Computed values

MN15 gives Se substituting for Te (next to 3 Sb) in BiSb3Te3 (C2/m) (1 in 18) (remark: doubtful) a theoretical widest band gap in the vicinity of the Fermi level of 0.784 eV and a theoretical HOMO-LUMO gap of 0.784 eV.
HSE06 hybrid DFT predicts that RbUO3 (Pm-3m) (remark: doubtful) has a theoretical widest band gap in the vicinity of the Fermi level of 3.400 eV.
HSE06 hybrid DFT gives Sn incorporated on the In sublattice (site 2 of 2) in ordered In0.75Ga0.25N (I-42m, tetragonal) (16.7% Sn doping) a theoretical widest band gap in the vicinity of the Fermi level of 0.514 eV and a theoretical HOMO-LUMO gap of 0.000 eV.
DFT-LDA predicts that a neutral Ga vacancy (site 2 of 4) in Ga2TeSe (P-1) (32-atom cell) has a theoretical widest band gap in the vicinity of the Fermi level of 0.261 eV and a theoretical HOMO-LUMO gap of 0.000 eV. When GaTe0.5Se0.5 (alloy, monoclinic, C2/m) is measured, the band gap is 1.8 eV (nanostructure, photoluminescence).
r2SCAN+D3(BJ)-ATM+SOC gives SrGe2 (Pnma) a theoretical widest band gap in the vicinity of the Fermi level of 0.582 eV and a theoretical HOMO-LUMO gap of 0.582 eV.
DFT (PBEsol) gives Ge substituting for O (site 2 of 3) in Al4CO4 (Cmc21) (1 in 16) a theoretical widest band gap in the vicinity of the Fermi level of 0.994 eV and a theoretical HOMO-LUMO gap of 0.000 eV.
rev-vdW-DF2 predicts that cubic spinel zinc gallium oxide has a theoretical widest band gap in the vicinity of the Fermi level of 2.499 eV and a theoretical HOMO-LUMO gap of 2.499 eV.
HSE06 hybrid DFT gives Ni incorporated on the Rh sublattice in a sheet of RhAlCl6 (1 of 4 replaced) a theoretical widest band gap in the vicinity of the Fermi level of 2.925 eV, a net spin magnetic moment per cell of 1 Bohr magnetons and a maximum atom-resolved spin moment of 1.431 Bohr magnetons.
SCAN predicts that Cr incorporated on the Sc sublattice in 2H-ScCuO2 (P63/mmc, hexagonal) (25% Cr doping) has a theoretical widest band gap in the vicinity of the Fermi level of 1.982 eV and a theoretical HOMO-LUMO gap of 1.982 eV. Measurements on undoped ScCuO2 (phase not stated) find an optical gap of 3.3 eV.
B3LYP predicts that Zr3Si3N8 (R3, rhombohedral) has a theoretical widest band gap in the vicinity of the Fermi level of 4.044 eV and a theoretical HOMO-LUMO gap of 4.044 eV.
DD-r2SCANH gives Li incorporated on the Mg sublattice in anhydrous magnesium oxalate (MgC2O4) (P21/c, monoclinic) (1 of 4 replaced) (remark: doubtful) a theoretical widest band gap in the vicinity of the Fermi level of 4.191 eV.
HSE06 hybrid DFT predicts that Sn substituting for Si in Lu2SiO5 (P21/c) (1 in 4) has a theoretical widest band gap in the vicinity of the Fermi level of 4.966 eV and a theoretical HOMO-LUMO gap of 4.966 eV. As measured, undoped Lu2SiO5 (C2/c) has an optical gap of 6.6 eV (8 K).